First-principles data

At the PBEsol level, a (110) thin film of N3 Sc2 Y1 (~9 Å thick ({100} of the parent cubic lattice)) shows a work function of 3.26 eV.
At the LDA level, an As_{S} center (site 3 of 3) in Nb1 S3 Te1 W1 (space group No. 156) (16.7% As doping) (remark: doubtful) shows a DOS near EF (about ±0.4 eV) of 0.652 states/eV per atom.
According to PBEsol, a V_{Al}[0] center in C54 RuAl₂ (24-atom supercell, Ru-rich conditions) has a ΔEf of 2.35 eV.
At the PBE level, MgZn4S5 (space group R3m) shows a lowest q = 0 optical phonon frequency ν_opt (minus sign if imaginary) of 40.68 cm-1.
According to MACE-MPA-0 (machine-learned potential), a neutral Zr-on-Hf antisite (site 2 of 2) in Hf3ZrO8 (space group I-42m) (24-atom cell, from the pure elements) has a ΔEf of 0.60 eV.
At the BLYP level, AgCrTiS4 (space group Imma) shows a total magnetic moment per atom of 0.42 Bohr magnetons per atom.
According to LAK, C3 Ge1 Si4 (space group No. 8) has a DOS near EF (about ±0.4 eV) of 0.048 states/eV per atom.
At the MACE-MPA-0 (machine-learned potential) level, the (100) surface of HfSnO4 (space group P-421m) (7.3 Å film) shows a surface energy γ of 1.10 J m⁻².
According to PBE, the O4 Si1 Sn1 (110) surface (space group No. 20) (10.2-Å-thick slab) has an ionisation energy of 8.58 eV.
At the r²SCAN+D3(BJ)-ATM level, a N_{O} center (site 2 of 4) in yttrium tantalate (YTaO₄) (space group No. 4) (1 out of 16) shows a total magnetization of the cell of 1 μB and a largest atomic spin magnetic moment of 0.591 μB.
According to LDA, the rock salt rubidium chloride (001) surface (19.6-Å-thick slab) has an electron affinity (EA) of 1.70 eV. Measurements on RbCl (Fm-3m) find an electron affinity of 0.5 eV (film, photoelectric yield with synchrotron radiation).
According to MACE-MPA-0 (machine-learned potential), SrCaBr3Cl (space group R3m) has a formation energy per atom of -2.28 eV atom⁻¹.